DFT results

orthorhombic potassium triniobate in #63 (with r2SCAN cell and atomic positions) was studied in an optimally tuned hybrid with spin-orbit coupling, where its computed Eg^dir equals 5.07 eV.

Within r2SCAN0, orthorhombic cadmium antimonide in #61 is found to have a mean atomic volume of 29 Å³ per atom. In experiments on it, the volume is 28.46 Å³/atom (diffraction).

tephroite (manganese orthosilicate) was studied in B3LYP, where its E_form equals -2.5 eV/atom. Experiment gives it a formation enthalpy of -413.5 kcal/mol (tephroite, 298 K).

Within vdW-DF-cx, Ru2VSi in Fm-3m is found to have an E_form of -0.6 eV/atom.

geikielite (magnesium titanate) in #148 was studied in rVV10, where its incompressibility equals 164 GPa. As measured, it has a bulk modulus of 161 GPa (single crystal, high-pressure single-crystal X-ray diffraction).

hexagonal thorium disilicide in #191 was studied in BLYP, where its unit-cell parameter a equals 4.211 angstrom and its unit-cell parameter c equals 4.238 angstrom. In experiments on it, a = 4.136, c = 4.126 Å (AlB2 type, low-temperature form).

Within vdW-DF-cx, rhombohedral trinickel disulfide is found to have a unit-cell parameter a of 5.667 angstrom and a unit-cell parameter c of 7.010 angstrom. In the lab, it shows a = 5.747, c = 7.135 Å (diffraction).

GdRu2 in P63/mmc was studied in BLYP, where its mean atomic volume equals 19 Å³ per atom.

h-holmium manganite was studied in PBE+U, where its mean atomic volume equals 13 Å³ per atom. Experimentally, it has a volume of 12.43 Å³/atom (diffraction).

tetragonal tungsten oxytetrachloride in #79 was studied in vdW-DF-cx (remark: without LO-TO splitting), where its top zone-centre optical mode equals 777 cm^-1.

orthorhombic tungsten ditelluride was studied in B3LYP (remark: it relaxed far from the starting structure), where its unit-cell parameter a equals 3.574 angstrom, its unit-cell parameter b equals 6.378 angstrom and its unit-cell parameter c equals 25.727 angstrom. Experimentally, it has a = 3.496, b = 6.282, c = 14.073 Å (orthorhombic Td, earlier experimental lattice parameter, on the paper's own axes).

Within LDA, C15 HfV2 is found to have a spin moment at the V site of 0.00 Bohr magnetons.

Within r²SCAN, monoclinic gallium(III) sulfide is found to have a highest zone-center phonon frequency with LO-TO splitting of 432 cm^-1. Experiment gives Ga2S3 (γ, F-43m) a zone-centre LO phonon of 10.8 THz (298 K, infrared reflectivity).

LaNiO2 in P4/mmm was studied in BLYP, where its isotropic shear modulus equals 53.7 GPa, its Young's modulus of a randomly oriented polycrystal equals 142 GPa, its Poisson's ratio (polycrystalline average) equals 0.323, its C11 equals 251 GPa, its C12 equals 126 GPa and its C13 equals 58.6 GPa.

orthorhombic bismuth selenoiodide in #62 was studied in r2SCANh, where its computed Eg^dir equals 2.38 eV. In the lab, BiSeI (Pnma) shows a smallest direct gap of 1.39 eV (film, room-temperature photoluminescence peak).

Within r2SCAN0, orthorhombic lithium borohydride in #62 is found to have a unit-cell parameter a of 7.192 angstrom, a unit-cell parameter b of 4.365 angstrom and a unit-cell parameter c of 6.516 angstrom.

Within r2SCAN+D3, lanthanum orthoferrite (LaFeO3) is found to have an E_form of -2.8 eV/atom. Experimentally, it has a formation enthalpy of -1374 kJ/mol (298 K).

Within LC-ωPBE, Zn2GeO4 in R-3 (on the r2SCAN structure) is found to have a computed Eg^dir of 9.56 eV. As measured, Zn2GeO4 (R-3) has a band gap of 4.68 eV.

Within BLYP, rock salt neodymium nitride is found to have a mean atomic volume of 18 Å³ per atom. In experiments on it, the volume is 17.08 Å³/atom (diffraction).

tetragonal bismuth chloride oxide in #129 was studied in revPBE+D3, where its unit-cell parameter a equals 3.908 angstrom and its unit-cell parameter c equals 7.263 angstrom. When it is measured, a = 3.898, c = 7.395 Å (tetragonal).

lanthanum zirconate pyrochlore was studied in revPBE, where its mean atomic volume equals 15 Å³ per atom. In experiments on it, the volume is 14.26 Å³/atom (diffraction).

wolframite-type manganese molybdate in #13 was studied in BLYP, where its mean atomic volume equals 12 Å³ per atom. Measurements on MnMoO4 (C2/m) find a volume of 14.23 Å³/atom (diffraction).

fcc calcium was studied in rVV10, where its mean atomic volume equals 41 Å³ per atom. In the lab, it shows a volume of 43.34 Å³/atom (diffraction).

Within HSE, YAB (YAl3(BO3)4) in R32 is found to have a computed Eg^dir of 7.45 eV. When it is measured, the optical gap is 7.5 eV (ultraviolet transmission cutoff).